Br6CdV2 (space group C2/m), nanosheet, 1 layer by HSE12 (remark: not the ground state) => net magnetic moment 0.67 μB per atom
Co5Ni (space group P-62m) by r²SCAN+rVV10 => net magnetic moment 1.58 μB per atom
CaFe3O4 (space group Pm-3m) by rSCAN => net magnetic moment 1.50 μB per atom
RbNiBr3 (rubidium nickel tribromide) (space group P6_3/mmc), (11-20) facet, 14.5 Å film by r²SCAN (remark: not the ground state) => net magnetic moment 0.40 μB per atom
Fe2Ga2S5 (space group P-3m1), sheet, 2 layers by rVV10 (remark: not the ground state) => net magnetic moment 0.80 μB per atom
Al3Fe4In (space group Pmmm) by MS1 (remark: doubtful: the cells may be in different spin or electronic states, so their differences needn't come from the stated change) => net magnetic moment 0.43 μB per atom
CaIrO3 (calcium iridate) (space group Cmcm) by r²SCAN => net magnetic moment 0.20 μB per atom [lab value: saturation moment per atom = 0.008 μB (polycrystal, 5 K, SQUID magnetometry)]
CoHfScZn (space group P4mm) by PBEsol => net magnetic moment 0.08 μB per atom
Co2Ni, (001)-oriented film, about 10 Å thick ({100} on the underlying cubic axes), with Ru for the outermost Co by HSE06 => net magnetic moment 1.61 μB per atom
CoFeNi2Pt4(100) (space group I4/mmm), 9.5 Å film by r²SCAN => net magnetic moment 1.07 μB per atom
F4NiSr, (010)-oriented film, about 7 Å thick (on the ordered crystal's own axes) by PBEsol (remark: not the ground state) => net magnetic moment 0.33 μB per atom
CmCl3(0001) (space group P6_3/m), 4.1 Å film by PBEsol+U => net magnetic moment 1.75 μB per atom
Rh2Ni3, (0001) film, about 10 Å thick ({111} on the underlying cubic axes), with Cu for the outermost Ni by HSE06 => net magnetic moment 0.33 μB per atom
Co2IrW, (010)-oriented film, about 9 Å thick ({10-10} on the underlying hexagonal axes) by SOGGA => net magnetic moment 0.18 μB per atom
Co3PdNi2 (space group P4/mmm) by vdW-DF2 => net magnetic moment 1.12 μB per atom
Y3Co2Ni (space group P4/mmm), (110) surface, 4.7 Å film by PBEsol => net magnetic moment 0.15 μB per atom